Computed values

MACE-MPA-0 (machine-learned potential) gives GdI6In2Rb in R3 a volume of 51 Å³/atom. PET-OMat-S (machine-learned potential) gives Ca2LaSe6Ta in R-3 a volume of 29 Å³/atom. HSE06 predicts that chalcopyrite GeSb2Zn (+1.5% isotropic strain within the (001) plane) has a volume of 29 Å³/atom. PBEsol predicts that MgNiO2 in I41/amd (remark: not the ground state) has a volume of 9 Å³/atom. Experimentally, GeTe (Fm-3m) has a volume of 27.16 Å³/atom (diffraction). MACE-MPA-0 (machine-learned potential) predicts that alpha-GeTe in R3m has a volume of 29 Å³/atom. In the lab, VIr3 (Pm-3m) shows a volume of 13.83 Å³/atom (diffraction). SevenNet-l3i5 (machine-learned potential) gives VIr3 in Pm-3m a volume of 14 Å³/atom. r2SCAN+rVV10 predicts that Nb2PdSi2 in Immm (+0.75% axial strain in the [100] direction) has a volume of 15 Å³/atom. mBEEF gives Ag2GeMgTe4 in I-4 a volume of 32 Å³/atom. r2SCAN gives Rh9Ta2Zr in P-3m1 a volume of 15 Å³/atom. MACE-MPA-0 (machine-learned potential) gives Na2Cu2SnTe4 in C2/m a volume of 28 Å³/atom. HSE06 gives GeTiV in I4/mmm (+1% axial strain in the [100] direction) a volume of 15 Å³/atom. r2SCAN-L gives Ca2GaNi2 in C2/m a volume of 19 Å³/atom. SevenNet-l3i5 (machine-learned potential) predicts that K2O6SnTe in R3 has a volume of 16 Å³/atom. r2SCAN gives Hg3STe3Zn in R3m a volume of 31 Å³/atom. r2SCAN+SOC gives MoTa5 in P-3m1 a volume of 18 Å³/atom. HSE06 predicts that PbTe2 in Pnnm has a volume of 39 Å³/atom.